We ran GGA-PBEsol on fcc Ni and found that its electronic DOS in a window of about ±0.2 eV centered on the Fermi energy is 1.657 states/eV per atom, its mean Fermi speed is 2.851 10⁵ m/s, its spin polarisation of the electronic states near the Fermi level is -79.52 %, its shear modulus (VRH average) is 107.5 GPa, its aggregate Young's modulus Y (VRH) is 278.7 GPa and its elastic constant C11 is 317.5 GPa. Experimentally, it has a shear modulus of 78 GPa (fcc), a Young's modulus of 200 GPa (fcc) and a C11 of 247 GPa (cubic, single crystal, 298 K). We ran GGA-PBEsol on macedonite (O3PbTi) (uniaxially strained by -0.8% along [110]) and found that its lowest optical-branch frequency at the BZ center (negative for an imaginary mode) is 93.24 cm^-1. We ran GGA-PBEsol on GaSbSeTe2 in Imm2, no. 44 (uniaxially strained by +0.5% along [001]) and found that its a is 4.119 angstrom, its cell length b is 5.990 angstrom, its lattice parameter c is 21.54 angstrom, its theoretical density is 6.571 g/cm^3, its average nearest-neighbor distance ⟨dNN⟩ is 2.891 angstrom and its distance from gallium to the closest atom in its first coordination shell is 2.804 angstrom. When PtS4Sn in P2/m, no. 10 is calculated with r²SCAN, the electron effective mass is 0.48 m_0. We ran MACE-MPA-0 (machine-learned potential) on Al3As2Sb in P3m1, no. 156 (in the Ga3As2Sb lattice) and found that its elastic constant C44 is 25.53 GPa, its νH is 0.294, its polycrystalline longitudinal sound velocity is 5.066 km/s, its transverse wave speed cT in a polycrystalline solid is 2.738 km/s and its Debye temperature ΘD from the average sound velocity is 308.2 K. When FeLiP in P4/nmm, no. 129 (+3% axial strain along [001] at fixed cross-section) is calculated with rSCAN, the electronic DOS in a window of about ±0.2 eV centered on the Fermi energy is 0.487 states/eV per atom. We ran GGA-PBE on Ba4CoPd4Si5 in Cmcm, no. 63 and found that its a is 4.319 angstrom, its cell length b is 31.33 angstrom and its lattice parameter c is 9.698 angstrom. We ran GGA-PBE on Ge2N2O in Imm2, no. 44 and found that its orientationally averaged effective hole mass (harmonic average) is 1.375 m_0. When ferroelectric orthorhombic O2Zr is calculated with PW91 (remark: doubtful: it includes the strain energy of another functional's geometry), the ΔEf is -3.53 eV/atom. Experimentally, O2Zr (P21/c) has a formation enthalpy of -1101 kJ/mol (at 298.15 K). We ran GGA-PBE on AgFeGe4 in I4/mcm, no. 140 and found that its a is 6.048 angstrom and its lattice parameter c is 11.02 angstrom. We ran GGA-PBEsol on ordered Ge0.125Si0.875C in P3m1, no. 156 (uniaxially strained by -2.25% along [0001]) and found that its orientationally averaged effective hole mass (harmonic average) is 0.831 m_0. We ran GW (G0W0@PBE) on BN in P-6m2, no. 187 (+1% axial strain along [11-20] at fixed cross-section) and found that its calculated min. direct gap is 5.849 eV. Experimentally, BN (hexagonal layered, P63/mmc) has a smallest direct gap of 6.36 eV (film, 300 K, photocurrent excitation spectroscopy). We ran GGA-PBEsol on CN2Nb2Ta in Immm, no. 71 (uniaxially strained by +1% along [010]) and found that its a is 3.113 angstrom, its cell length b is 4.442 angstrom, its lattice parameter c is 9.337 angstrom, its theoretical density is 10.46 g/cm^3, its average nearest-neighbor distance ⟨dNN⟩ is 2.177 angstrom and its distance from carbon to the closest atom in its first coordination shell is 2.165 angstrom. We ran WC on BiLi3 in Fm-3m, no. 225 (at 2 GPa) and found that its electron effective mass is 0.35 m_0. We ran PBEsol0 on O6Pb2ScTa in Amm2, no. 38 (uniaxially strained by -0.5% along [001]) and found that its calculated min. direct gap is 4.484 eV. When SrFeSO2 in P4/mmm is calculated with PET-OMat-S (machine-learned potential), the shear modulus (VRH average) is 37.21 GPa, the aggregate Young's modulus Y (VRH) is 97.34 GPa, the elastic constant C11 is 164.3 GPa, the elastic constant C12 is 104.7 GPa, the elastic constant C13 is 30.92 GPa and the elastic constant C33 is 128.4 GPa. When HgY in Pm-3m, no. 221 (in the CaHg lattice) is calculated with GGA-PBE, the electronic DOS in a window of about ±0.2 eV centered on the Fermi energy is 1.054 states/eV per atom, the mean Fermi speed is 3.618 10⁵ m/s, the shear modulus (VRH average) is 23.78 GPa, the aggregate Young's modulus Y (VRH) is 61.46 GPa, the elastic constant C11 is 73.51 GPa and the elastic constant C12 is 37.29 GPa. We ran GGA-PBE on a 2D sheet of BiSb3Te6 and found that its E_vac − E_CBM is 4.41 eV. When RhNi2Cu2 in I4/mmm is calculated with GGA-PBEsol, the magnetic moment per atom is 0.29 Bohr magnetons per atom. We ran PET-MAD-S 1.6 (machine-learned potential) on K2O6WZr in P4/mmm, no. 123 ((100) in-plane biaxial strain of -2.4%) and found that its mean atomic volume is 12.8 A^3/atom. We ran GGA-PBEsol on F6PbSi in R-3, no. 148 ((10-10) in-plane biaxial strain of +1%) and found that its electron effective mass is 0.84 m_0. We ran GW (G0W0@PBE) on sphalerite-type CdTe and found that its calculated E_gap is 1.27 eV. Experimentally, it has a band gap of 1.5 eV (sphalerite, at Γ). We ran GGA-PBE on a sheet of Bi4Te3Se3 and found that its calculated min. direct gap is 1.278 eV. When Al2GaSb4Sc in Cm, no. 8 is calculated with r²SCAN, the mean atomic volume is 31.1 A^3/atom. When SrCaHfPbO6 in F-43m is calculated with HSE06@PBE, the calculated min. direct gap is 4.343 eV. When C2HgPbTi4 in P-6m2, no. 187 ((11-20) in-plane biaxial strain of -1%) is calculated with GGA-PBEsol, the a is 3.117 angstrom, the lattice parameter c is 13.74 angstrom, the theoretical density is 8.886 g/cm^3, the average nearest-neighbor distance ⟨dNN⟩ is 2.315 angstrom, the distance from lead to the closest atom in its first coordination shell is 2.975 angstrom and the maximum distance from Pb to its first-shell neighbors is 3.153 angstrom. When SnGeCO in P3m1 is calculated with AM05, the calculated E_gap is 0.00 eV. When ordered Ge0.75Si0.25 in P3m1, no. 156 is calculated with GFN1-xTB (tight binding) (remark: without LO-TO splitting), the highest phonon wavenumber at q = 0 (without LO–TO splitting) is 324 cm^-1. We ran GGA-PBEsol on BaO3Ta in Pm-3m, no. 221 (remark: doubtful) and found that its electronic DOS in a window of about ±0.2 eV centered on the Fermi energy is 0.240 states/eV per atom. We ran GGA-PBEsol on ordered Cd0.75Zn0.25Se in P3m1, no. 156 and found that its ΔEf is -0.56 eV/atom. When Li2MgPb in P63/mmc, no. 194 is calculated with PET-MAD-S 1.6 (machine-learned potential), the mean atomic volume is 22.6 A^3/atom. Experimentally, Li2MgPb (Fm-3m) has a volume of 19.49 Å³/atom (diffraction). We ran r²SCAN on wurtzite HgSe and found that its mean atomic volume is 29.9 A^3/atom. In experiments on HgSe (F-43m), the volume is 27.98 Å³/atom (diffraction).